Simulation summary

formula	symmetry	system	functional	remark	result	experimental value
Nb₂Ge₃	No. 139	on the lattice of W2Ge3	r2SCAN+SOC	-	density of states within about 0.2 eV of the Fermi level 0.432 states/eV per atom	-
Sc6WO12	R-3	+1.8% shear strain between [1-100] and [0001]	hybrid DFT (HSE06)	-	calculated smallest direct gap 4.918 eV; energy relative to the unstrained cell 1.175 meV/atom; shear stress 1.855 GPa	-
CsRbK2Au2Bi2	Pm	-	MACE-MPA-0+D3(BJ) (machine-learned potential)	-	shear modulus (Hill average) 6.56 GPa; Young's modulus (Hill average) 17.57 GPa; highest zone-centre vibration of the computed cell 151.3 cm⁻¹; energy of mixing from CsK3Au2Bi2 and CsRb3Au2Bi2 in the Pm structure 3.544 meV/atom; Poisson's ratio (Hill average) 0.340; longitudinal speed of sound in a polycrystal 2.096 km/s	-
Ba2RhPd	R3m	-	r2SCAN+rVV10	-	volume 36.8 Å³/atom	-
YAuOS	No. 67	-	DFT (PBEsol)	-	lowest optical phonon at the zone centre (negative if imaginary) 37.48 cm⁻¹	-
Sr₂InO₃Cl	No. 129	on the lattice of Ba2InO3Cl	DFT (PBEsol)	-	lowest optical phonon at the zone centre (negative if imaginary) -89.29 cm⁻¹; mean electronic relative permittivity 3.790; long-wavelength refractive index (mean over directions) 1.947; birefringence (extraordinary less ordinary index) -0.057	-
Ba₂LaRuO₆	No. 148	-1% uniaxial strain along [0001]	hybrid DFT (HSE06)	not the ground state	largest spin moment on one atom 1.884 μB; energy relative to the unstrained cell 0.552 meV/atom; uniaxial stress, positive in tension -1.171 GPa	unstrained Ba2LaRuO6 (P-1): ordered moment 1.96 μB (powder, for Ru, neutron diffraction)
KCl₂F	No. 123	-	hybrid DFT (HSE06)	-	calculated smallest direct gap 3.853 eV	-